DFT results

According to HSE06@PBE, tetragonal NbN (I4<sub>1</sub>md) has a calculated bandgap energy of 0.91 eV. In the lab, NbN (δ, cubic, Fm-3m) shows a band gap of 0 eV (a metal, no gap).
At the PBE level, orthorhombic AlH<sub>3</sub> (0 1 0) (Pnnm) (3.7-Å-thick slab) shows a calculated bandgap energy of 3.25 eV. In experiments on bulk AlH3 (R-3c), the optical gap is 3.72 eV (powder, UV-vis diffuse reflectance absorption edge).
At the HSE06@PBE level, tetragonal Sr<sub>4</sub>As<sub>2</sub>O (I4/mmm) shows a calculated bandgap energy of 1.92 eV.
At the rev-vdW-DF2 level, rhombohedral ZrNbCN (11-20) (R3m) (4.8-Å-thick slab) shows a calculated bandgap energy of 0.00 eV.
At the PBE+D3(BJ) level, an atomically thin sheet of tetragonal YOI (P4/nmm) (3L) shows a calculated bandgap energy of 3.45 eV.
According to LDA, monoclinic In<sub>2</sub>BrCl (Pm) has a calculated bandgap energy of 1.03 eV.
According to HSEsol, an atomically thin sheet of orthorhombic SnO (Pmn2<sub>1</sub>) (3L) has a calculated bandgap energy of 2.60 eV. When SnO (P4/nmm) is measured, the optical gap is 4.2 eV (nanostructure, 1 layer, electron energy-loss onset).
At the HSEsol level, the (100) surface of InGa2As3 (Imm2) (8.1 Å film) shows a calculated bandgap energy of 1.62 eV.
According to WC, rhombohedral ZnSiPAs (11-20) (R3m) (5.7-Å-thick slab) has a calculated bandgap energy of 0.00 eV.
According to HSE06, tetragonal BiCuSeO (P4/nmm) has a calculated bandgap energy of 1.07 eV. Experiment gives it a band gap of 0.8 eV (ZrSiCuAs type, indirect).
At the r2SCAN level, orthorhombic NaCdSb (0 1 0) (Pnma) (4.7-Å-thick slab) shows a calculated bandgap energy of 0.90 eV.
At the HSE06@PBE level, the (100) surface of orthorhombic ZnGeN2 (Pna21) (8.1 Å film) shows a calculated bandgap energy of 2.32 eV. As measured, bulk ZnGeN2 (Pna21) has a band gap of 3.2 eV (powder, diffuse reflectance at room temperature).